NiAs-type ScTe
functional: DFT-LDA
DOS near EF (about ±0.2 eV): 0.782 states/eV per atom

Ni7Hg (Fm-3m)
functional: DFT (PBEsol)
DOS near EF (about ±0.2 eV): 1.420 states/eV per atom
spin polarization near the Fermi level: -71.68 %
maximum spin magnetic moment on a single atom: 0.565 μB

Y2HfN3 (P-3m1)
functional: r2SCAN+SOC
DOS near EF (about ±0.2 eV): 0.180 states/eV per atom

In2BBi3 (Cm)
functional: hybrid DFT (HSE06)
DOS near EF (about ±0.2 eV): 0.415 states/eV per atom

CdAl3N (Pm-3m)
functional: DFT (r2SCAN)
remark: doubtful
DOS near EF (about ±0.2 eV): 0.373 states/eV per atom

SrMg2PtCd (I4mm), on the lattice of SrMg2PtIn
functional: DFT (PBEsol)
DOS near EF (about ±0.2 eV): 0.503 states/eV per atom
Drude plasma energy ħω_p averaged over directions: 5.046 eV
unscreened plasma energy in the basal plane: 4.968 eV
ωp ∥ c: 5.198 eV
direction-averaged resistivity scaling figure of merit (ρ0λ): 14.18 10⁻¹⁶ Ω m²
ab-plane ρ × λ: 14.13 10⁻¹⁶ Ω m²

TiNbRu3Al (Amm2)
functional: DFT-LDA
DOS near EF (about ±0.2 eV): 0.216 states/eV per atom

TiFe2Cr (P4/mmm)
functional: rSCAN
remark: doubtful
DOS near EF (about ±0.2 eV): 0.755 states/eV per atom
average vF: 2.827 10⁵ m/s
spin polarization near the Fermi level: 30.87 %
maximum spin magnetic moment on a single atom: 2.456 μB

TiPtZn (P4mm)
functional: DFT (PBEsol)
DOS near EF (about ±0.2 eV): 0.808 states/eV per atom
GH: 75.61 GPa
Young's modulus (Voigt–Reuss–Hill average): 196.8 GPa
elastic stiffness constant C11: 265.4 GPa
elastic stiffness constant C12: 118.3 GPa
elastic stiffness constant C13: 126.7 GPa

Ge2SSe2Te (P3m1)
functional: hybrid DFT (HSE06)
DOS near EF (about ±0.2 eV): 0.253 states/eV per atom

TiVW2N2 (Imm2)
functional: vdW-DF
DOS near EF (about ±0.2 eV): 0.498 states/eV per atom

Ni3Pd (Pm-3m), on the lattice of Ni3Fe
functional: LAK
DOS near EF (about ±0.2 eV): 1.127 states/eV per atom
average vF: 3.080 10⁵ m/s
spin polarization near the Fermi level: -76.15 %
maximum spin magnetic moment on a single atom: 0.917 μB

Ni2GaAl (P4/mmm)
functional: SG4
DOS near EF (about ±0.2 eV): 0.409 states/eV per atom
average vF: 6.932 10⁵ m/s

Nb5Cr (P4/mmm)
functional: DFT-LDA
DOS near EF (about ±0.2 eV): 1.328 states/eV per atom

Ta2V3W (R-3m)
functional: DFT (r2SCAN)
DOS near EF (about ±0.2 eV): 0.500 states/eV per atom
Drude plasma energy ħω_p averaged over directions: 3.334 eV
unscreened plasma energy in the basal plane: 3.068 eV
ωp ∥ c: 3.811 eV
direction-averaged resistivity scaling figure of merit (ρ0λ): 23.30 10⁻¹⁶ Ω m²
ab-plane ρ × λ: 25.46 10⁻¹⁶ Ω m²

ZrMnZn4 (F-43m)
functional: hybrid DFT (HSE06)
DOS near EF (about ±0.2 eV): 0.474 states/eV per atom
spin polarization near the Fermi level: -41.03 %
maximum spin magnetic moment on a single atom: 4.080 μB

NbZn2Si (P4/mmm)
functional: DFT (PBEsol)
DOS near EF (about ±0.2 eV): 0.498 states/eV per atom
average vF: 5.297 10⁵ m/s
GH: 64.26 GPa
Young's modulus (Voigt–Reuss–Hill average): 168.1 GPa
elastic stiffness constant C11: 225.0 GPa
elastic stiffness constant C12: 105.6 GPa

Mg2Pd (P-3m1)
functional: DFT (r2SCAN)
DOS near EF (about ±0.2 eV): 0.341 states/eV per atom
Drude plasma energy ħω_p averaged over directions: 7.392 eV
unscreened plasma energy in the basal plane: 7.482 eV
ωp ∥ c: 7.209 eV
direction-averaged resistivity scaling figure of merit (ρ0λ): 9.616 10⁻¹⁶ Ω m²
ab-plane ρ × λ: 9.385 10⁻¹⁶ Ω m²

Ni2CuTi (I4/mmm)
functional: LDA (VWN)
DOS near EF (about ±0.2 eV): 0.459 states/eV per atom
average vF: 3.838 10⁵ m/s

NbPt (P4/mmm)
functional: TPSS
DOS near EF (about ±0.2 eV): 0.597 states/eV per atom
average vF: 6.160 10⁵ m/s

Hf3TaCN3 (P4/mmm)
functional: DFT (r2SCAN)
DOS near EF (about ±0.2 eV): 0.301 states/eV per atom

V2WTa2 (R-3m)
functional: DFT-LDA
DOS near EF (about ±0.2 eV): 1.310 states/eV per atom

CaScGe2 (Amm2)
functional: WC
DOS near EF (about ±0.2 eV): 0.613 states/eV per atom
average vF: 3.571 10⁵ m/s

Ca4AuCu (I422), +2% biaxial strain in the (001) plane, other dimensions held
functional: DFT (PBEsol)
DOS near EF (about ±0.2 eV): 0.738 states/eV per atom
strain energy: 5.925 meV per atom
mean in-plane stress σ∥ (positive = tensile): 1.616 GPa

fcc Ir (Fm-3m)
functional: DFT-LDA
DOS near EF (about ±0.2 eV): 0.910 states/eV per atom
average vF: 7.952 10⁵ m/s
Drude plasma energy ħω_p averaged over directions: 10.79 eV
direction-averaged resistivity scaling figure of merit (ρ0λ): 3.671 10⁻¹⁶ Ω m²
expt.: Ir (Fm-3m): product of resistivity and mean free path 3.8 10⁻¹⁶ Ω m² (film, 295 K, by Fuchs' model, Fuchs-Sondheimer fit of resistivity against thickness)

RuAgZn2 (P4/mmm), on the lattice of RuCuZn2
functional: DFT (r2SCAN)
DOS near EF (about ±0.2 eV): 0.328 states/eV per atom
Drude plasma energy ħω_p averaged over directions: 5.340 eV
unscreened plasma energy in the basal plane: 5.673 eV
ωp ∥ c: 4.601 eV
direction-averaged resistivity scaling figure of merit (ρ0λ): 11.67 10⁻¹⁶ Ω m²
ab-plane ρ × λ: 9.999 10⁻¹⁶ Ω m²

SiGe7 (R3)
functional: vdW-DF3-opt1
DOS near EF (about ±0.2 eV): 0.207 states/eV per atom

Ni3Co4Ge2 (P-3m1)
functional: DFT (r2SCAN)
DOS near EF (about ±0.2 eV): 0.793 states/eV per atom
spin polarization near the Fermi level: -53.67 %
maximum spin magnetic moment on a single atom: 1.698 μB

PdAg5 (Cmmm), +2.4% biaxial strain in the (100) plane, other dimensions held
functional: DFT-LDA
DOS near EF (about ±0.2 eV): 0.282 states/eV per atom

Ta3PtB4 (Pmmm)
functional: DFT (r2SCAN)
DOS near EF (about ±0.2 eV): 0.371 states/eV per atom

LaRu2SiAs (I4mm), at 4 GPa
functional: DFT (r2SCAN)
DOS near EF (about ±0.2 eV): 0.414 states/eV per atom

Heusler Co2FeIn
functional: SCAN
DOS near EF (about ±0.2 eV): 0.766 states/eV per atom
average vF: 3.437 10⁵ m/s
spin polarization near the Fermi level: -55.14 %
maximum spin magnetic moment on a single atom: 3.008 μB